Within HSE06 hybrid DFT, SrCu2SnSe4 (Ama2) is found to have a computed minimum direct band gap of 1.47 eV.
Within HSE06 hybrid DFT, monoclinic K4ThO4 (C2/m) is found to have a computed minimum direct band gap of 2.74 eV.
monoclinic Si3I4Cl4 (C2) was studied in rev-vdW-DF2, where its computed minimum direct band gap equals 1.74 eV.
2H-MoS2 was studied in r²SCAN+D4, where its computed minimum direct band gap equals 1.73 eV.
rhombohedral Pb2TiSnO6 (R3m) was studied in HSE06 hybrid DFT, where its computed minimum direct band gap equals 3.85 eV, its ρ_calc equals 8.66 g cm⁻³ and its energy relative to the most stable decomposition products equals 66 meV/atom.
orthorhombic CaCuO2Br (Cmcm) was studied in r²SCANh, where its computed minimum direct band gap equals 1.92 eV and its ρ_calc equals 4.17 g cm⁻³.
Within r²SCAN+U, orthorhombic SrNb2O6 (Amm2) is found to have a computed minimum direct band gap of 3.01 eV. In experiments on SrNb2O6 (P21/c), the band gap is 4.18 eV (powder, UV-vis diffuse reflectance absorption edge).
Within r²SCAN+rVV10, tetragonal KAgS (P4/nmm) is found to have a computed minimum direct band gap of 1.13 eV.